Calculated properties

Ta3NbO10 [Pm], (001) in-plane biaxial strain of -1.6%; LDA; electron effective mass m*: 0.43 m₀
Pb2ZrTiO6 [Amm2]; HSE03; calculated Eg: 3.1 eV
SnGe2SiO8 [C2/m], +1% biaxial strain in (001), no Poisson relaxation; MS2; directionally averaged hole effective mass (harmonic mean): 1.433 m₀
GaN; PBEsol (remark: without LO-TO splitting); highest phonon wavenumber at q = 0 (without LO–TO splitting): 677 cm^-1; vs observed: highest zone-centre phonon = 692 cm⁻¹ (300 K, inelastic x-ray scattering)